Cu2Bi2Al2S3Cl8 (P63/m): theory against experiment

Lattice constant a: calculated: PBE+D3(BJ) 6.543 Å | experiment: 6.587 Å (single crystal, single-crystal X-ray diffraction)
Lattice constant c: calculated: PBE+D3(BJ) 22.95 Å | experiment: 22.655 Å (single crystal, single-crystal X-ray diffraction)